First-principles data

Task: estimate the DFT-PBE result for BSbO4 [P3121].
Answer: cell volume per atom 12.1 Å^3/atom

Task: estimate the Stillinger-Weber (force field) result for CdZnSSe [Pmm2] (at 0.5 GPa).
Answer: cell volume per atom 23.6 Å^3/atom

Q: What does DFT-PBEsol give for Ag2TaNbO6 [Amm2]?
A: The cell volume per atom is 16.7 Å^3/atom.

Q: What does PET-MAD-S 1.6 (machine-learned potential) give for Ga3Nb3N8 [Pm] ((100)-plane biaxial strain: +1%)?
A: The cell volume per atom is 14.1 Å^3/atom.

Q: What does rVV10 give for RuBN2 [P-6m2]?
A: The cell volume per atom is 12.2 Å^3/atom.

Q: What does DFT-PBEsol give for InGa2AlP4 [Pm] (+0.5% biaxial strain in the (010) plane)?
A: The cell volume per atom is 21.9 Å^3/atom.

Task: estimate the r²SCAN+rVV10 result for rock-salt YSe [Fm-3m] ((001)-plane biaxial strain: -1%).
Answer: cell volume per atom 23.3 Å^3/atom
As measured, unstrained YSe (Fm-3m) has a volume of 23.76 Å³/atom (diffraction).

Task: estimate the PBE+U result for AuVF6 [P42/mcm].
Answer: cell volume per atom 14.2 Å^3/atom